Calculated properties

[PBEsol on HSE06 bands + spin-orbit coupling] hexagonal ZnS, +2% biaxial strain in the (0001) plane: directionally averaged electron mobility at 300 K = 419.4 cm²/(V s), mean electron mobility in the plane of strain at 300 K = 422.1 cm²/(V s), out-of-plane electron mobility at 300 K under in-plane strain = 414.0 cm²/(V s), μh (300 K, directional average) = 53.53 cm²/(V s), mean in-plane hole mobility at 300 K (plane of strain) = 34.61 cm²/(V s), μh (300 K, perpendicular to the strained plane) = 91.36 cm²/(V s) [observed: unstrained ZnS (F-43m): electron mobility 110 cm²/(V s) (295 K); unstrained ZnS (phase not stated): hole mobility 10 cm²/(V s) (single crystal, 300 K)]
[rev-vdW-DF2] c-BN: bulk modulus B0 = 375 GPa [observed: bulk modulus 369 GPa (cubic)]
[PBEsol] Tl3TaS4 (space group I-43m, No. 217): E_f = -0.63 eV atom⁻¹
[r²SCAN] LiPt (space group P-6m2, No. 187): N(E) within ~0.2 eV of EF = 0.278 states/eV per atom, Fermi velocity averaged over the Fermi surface = 9.118 10⁵ m/s
[LDA] CaAuP (space group F-43m, No. 216): lowest ω_opt(Γ) (< 0 if imaginary) = 126.0 1/cm
[PBEsol] Rb3KH4 (space group Pm-3m, No. 221): εs = 9.0
[PBEsol] NiAg3 (space group P-6m2, No. 187): E_f = 0.17 eV atom⁻¹
[PET-OMAD-S (machine-learned potential)] LiIr (space group P-6m2): c44 = 28.47 GPa, Voigt-Reuss-Hill Poisson ratio ν_VRH = 0.315, vL (polycrystal) = 4.297 km/s, polycrystalline shear wave velocity = 2.233 km/s, θD from the mean sound velocity = 315.4 K
[GW (G0W0@PBE)] rock-salt BaTe (space group Fm-3m, No. 225): computed energy band gap = 2.51 eV
[PBE+D3(BJ)] β-Sn (space group I41/amd, No. 141), at 4.5 GPa (remark: without LO-TO splitting): maximum zone-center phonon frequency (no LO-TO splitting) = 150 1/cm [observed: Sn (β-Sn, I41/amd): highest zone-centre phonon 126.6 cm⁻¹ (Γ5 mode, zero-pressure value of fit to pressure data, Raman spectroscopy)]
[r²SCAN] A15 V3Si (space group Pm-3n): crystallographic density Dx = 5.853 g/cm^3, average nearest-neighbour interatomic distance = 2.410 angstrom, unit-cell edge length a = 4.682 angstrom, avg. NN distance at the Si site (12 neighbors) = 2.617 angstrom [observed: density 5.7 g/cm³ (298 K), a = 4.71 Å]
[LDA] BaRh2 (space group Fd-3m), on the lattice of BaPt2: N(E) within ~0.2 eV of EF = 1.400 states/eV per atom
[optB88-vdW] NaInO2 (space group R-3m, No. 166) (remark: doubtful): hole effective mass (harmonic mean over directions) = 1.603 m0
[PBEsol] YTiSn (space group P4/nmm, No. 129): lowest ω_opt(Γ) (< 0 if imaginary) = 84.18 1/cm, ab-plane electron-phonon resistivity at 300 K = 48.93 uOhm cm, c-axis electron-phonon resistivity at 300 K = 121.9 uOhm cm, electron-phonon coupling strength λ = 0.298, electron mean free path (EMFP) at 300 K = 3.574 nm
[r²SCAN] RuCu (space group P-6m2): mean atomic volume = 12.8 Å^3/atom
[PBEsol] NaP3 (space group R-3m, No. 166) (remark: without LO-TO splitting): maximum zone-center phonon frequency (no LO-TO splitting) = 744 1/cm